How well do first-principles methods describe CH6ClN2NaO2 (Pmn21)?

Volume
- experiment: 11.08 Å³/atom (117 K, diffraction)
- calculated, r2SCAN+rVV10: 10.7 Å³/atom